DFT results

crystal	space group	case	experimental value	method	remark	result
In1 O2 P1 S2	P1	-	-	DFT-PBEsol	without LO-TO splitting	highest-frequency Γ mode without LO–TO splitting 1007 cm^-1
ordered Mg₀.₅Cd₀.₅Se₀.₇₅S₀.₂₅	P1	-	-	DFT-HSE06	-	calculated energy band gap 2.19 eV
Mo1 N2 Ti1	Pmmn	-	-	DFT (LDA)	-	electronic DOS in a window of about ±0.2 eV centered on the Fermi energy 0.216 states/eV per atom
O4 Sc1 V1	Cmcm	-	O4 Sc1 V1 (I41/amd): volume = 11.79 Å³/atom (296 K, diffraction)	DFT-PBEsol	-	average volume per atom 12.9 Å³/atom
Pt3Cu2Ge	Cmmm	on the lattice of Ni3Cu2Ge	-	DFT (LDA)	-	electronic DOS in a window of about ±0.2 eV centered on the Fermi energy 0.250 states/eV per atom
Ti2ZrMo2	R-3m	-	-	EAM (force field)	-	min. optical phonon freq. at Γ (imag. as negative) 141.7 cm^-1
AuHSe	Aem2	-	-	evGW0@r²SCAN	-	calculated energy band gap 1.95 eV
HfTaGaC	P-3m1	-	-	DFT-HSE06	-	electronic DOS in a window of about ±0.2 eV centered on the Fermi energy 0.240 states/eV per atom
Lu1 Mo5	P4/mmm	uniaxial strain ε = -1% along [100]	-	PET-OMAD-S (machine-learned potential)	-	total energy per atom referenced to zero strain 1.283 meV atom⁻¹; stress along the uniaxial loading direction (positive for tension) -2.514 GPa
Ba2Mg2Te3Se	Pm	-	-	DFT-r2SCAN	-	mean bond length at the Te site for 3-fold coordination 3.037 Å; mean bond length at the Se site for 3-fold coordination 2.904 Å
ordered NaCl₀.₇₅Br₀.₂₅	Pm3̄m	-	-	DFT-r2SCAN	-	ΔEf -2.04 eV per atom
Al1 Ga1 N3 Sc1	I4mm	pressure: 16 GPa	-	TASK	-	calculated energy band gap 1.55 eV